First-principles data

optPBE-vdW run on Bi1 La4 Mg4 O2 P3 [Amm2, #38] finished: density of states within about 0.4 eV of the Fermi energy = 0.491 states/eV per atom
HSE06 run on Al2 B1 In2 P5 [Cm, #8], biaxially strained by -2.4% in the (010) plane finished: computed direct band gap = 1.467 eV, strain energy = 14.70 meV atom⁻¹, avg. in-plane stress (+ = tension) = -4.872 GPa
PBEsol+SOC run on intermetallic Ru2CoNiAl4 [P4mm, #99] finished: density of states within about 0.2 eV of the Fermi energy = 0.591 states/eV per atom
PET-MAD-S 1.6 (machine-learned potential) run on Cd3 Hg2 S1 Se4 [R3m, #160], +2% uniaxial strain parallel to [0001] finished: atomic volume = 28.7 A^3/atom
LDA run on magnesium lead zinc sulfide (Mg2PbZnS4) [Pm, #6] finished: formation energy from the elements = -1.01 eV atom⁻¹
r2SCAN run on intermetallic MnAl12 [Im-3, #204], P = 5 GPa finished: atomic volume = 14.9 A^3/atom
HSE06 run on intermetallic Au2PbGa2 [P6_3/mmc, #194] (remark: doubtful) finished: θD from elastic constants = 156.7 K
r2SCAN run on Al3 B1 N1 P3 [Cm, #8], biaxially strained by -1% in the (010) plane finished: strong-absorption edge at α = 10 × 10⁴ cm⁻¹ = 2.879 eV, R(589 nm) = 27.98 %, refractive index at a wavelength of 589 nm = 3.240, imaginary part of the refractive index at 589 nm = 0.129, refractive index at a wavelength of 193 nm = 2.153, imaginary part of the refractive index at 193 nm = 2.675
HSE06 run on indium tungsten oxide (In2WO6) [I-42m, #121] finished: computed direct band gap = 3.929 eV
r2SCAN run on silver thallium vanadium fluoride (AgTlVF6) [F-43m, #216] finished: computed VBM–CBM gap = 0.00 eV
rVV10 run on C2H4S2 [Pna21] finished: density ρ = 1.419 g/cm³, mean nearest-neighbour (NN) spacing = 1.288 angstrom, cell parameter a = 12.22 angstrom, b = 3.983 angstrom, unit-cell edge length c = 8.861 angstrom, d_avg (S site to first-shell neighbours) = 1.515 angstrom
r2SCAN run on Sb2 Te3 [R-3c, #167] finished: atomic volume = 36.3 A^3/atom [experimental value: Sb2 Te3 (R-3m): volume = 31.97 Å³/atom (302 K, diffraction)]
PBEsol run on intermetallic Nb8Ga [I4/mmm, #139] finished: bulk modulus = 180 GPa
DD-PBE0 run on Ge2 O6 Sn3 Zn1 [P4mm, #99], P = 0.5 GPa finished: computed direct band gap = 1.768 eV
PET-OMAD-S (machine-learned potential) run on intermetallic Nb8Tl [I4/mmm, #139] (remark: without LO-TO splitting) finished: highest-frequency Γ mode without LO–TO splitting = 201 cm⁻¹
r2SCAN run on C2 N3 Si2 V3 [R3m, #160] (remark: doubtful: the average over energy may be far from the value at the Fermi level itself, and can even change the other way) finished: density of states within about 0.2 eV of the Fermi energy = 0.373 states/eV per atom
PBEsol run on zirconium niobium nitride (Zr4NbN4) [I4/m, #87] (remark: without LO-TO splitting) finished: highest-frequency Γ mode without LO–TO splitting = 583 cm⁻¹
PET-OMat-S (machine-learned potential) run on Nb2WCo4Pt [Pmmm] finished: modulus of rigidity (Hill average) = 98.30 GPa, Hill-averaged Young's modulus = 256.7 GPa, Poisson's ratio (Voigt–Reuss–Hill average) = 0.306, speed of sound (longitudinal, polycrystalline) = 5.369 km s⁻¹, speed of sound (shear waves, polycrystal) = 2.840 km s⁻¹, θD from elastic constants = 395.6 K
PBEsol run on intermetallic CaCuBi [P4/nmm, #129] finished: lowest zone-center optical phonon frequency (negative if imaginary) = 26.04 cm⁻¹
PBEsol run on intermetallic TiNb2Mn3 [P4/mmm, #123], +3.6% uniaxial strain parallel to [001] (remark: doubtful: the average over energy may be far from the value at the Fermi level itself, and can even change the other way) finished: density of states within about 0.2 eV of the Fermi energy = 0.766 states/eV per atom
r2SCAN+rVV10 run on Br2 Pd1 S6 [P-1, #2], uniaxial ε_[001] = +1%, ε⊥ = 0 (remark: doubtful) finished: electron effective mass = 1.30 m_0
HSE06 run on kesterite Cu2ZnGeTe4, +1.5% uniaxial strain parallel to [001] finished: computed VBM–CBM gap = 0.54 eV
r2SCAN run on Ca2FeRu3Si2P2 [Iba2] finished: density of states within about 0.4 eV of the Fermi energy = 0.495 states/eV per atom, total-energy difference E − E(ordered C2) = -0.187 meV atom⁻¹
HSE06+D3 run on C1 F3 I1 [Cmc2_1, #36], biaxially strained by -1.5% in the (010) plane finished: atomic volume = 20.9 A^3/atom
optB88-vdW run on intermetallic LiNbRhAl [F-43m, #216] finished: lowest zone-center optical phonon frequency (negative if imaginary) = 204.1 cm⁻¹
r2SCAN+SOC run on FeRhPt [I4mm], +1.2% shear strain between [001] and [100] (remark: not the ground state) finished: net magnetization = 1.37 μB per atom
PBEsol run on Br2 Cs1 F4 Rb1 [R-3m, #166] finished: computed direct band gap = 3.134 eV
HSE06 run on palladium germanide (Pd2Ge3) [P6_3/mmc, #194] (remark: without LO-TO splitting) finished: highest-frequency Γ mode without LO–TO splitting = 225 cm⁻¹
MACE-MPA-0 (machine-learned potential) run on HfCoC2 [P4/nmm] finished: elastic stiffness c44 = 21.54 GPa, Poisson's ratio (Voigt–Reuss–Hill average) = 0.378
r2SCAN+rVV10 run on gold ruthenium bromide (Au2RuBr6) [R-3, #148] finished: density ρ = 7.059 g/cm³, mean nearest-neighbour (NN) spacing = 2.557 angstrom, cell parameter a = 6.837 angstrom, unit-cell edge length c = 16.99 angstrom, mean distance d_avg of the 6 nearest atoms from the Au site = 2.787 angstrom
PBEsol run on intermetallic CoPd4Ni2Cu [P4mm, #99] finished: cell parameter a = 2.671 angstrom, unit-cell edge length c = 14.28 angstrom, density ρ = 10.84 g/cm³, mean nearest-neighbour (NN) spacing = 2.589 angstrom, smallest first-neighbour distance of palladium = 2.581 angstrom, maximum distance from Pd to its first-shell neighbors = 2.671 angstrom
PBEsol run on lithium lanthanum yttrium sulfide (Li2LaYS4) [I-4m2, #119], with the lattice vectors of Li2YLuS4 finished: median energy of optical transitions = 5.606 eV